Within GGA-PBEsol, the (10-10) surface of delafossite CuGaO2 (space group R-3m) (4.3 Å film) is found to have a computed energy gap of 0.0 eV. When bulk CuGaO2 (R-3m) is measured, the band gap is 2.55 eV (powder, optical absorption).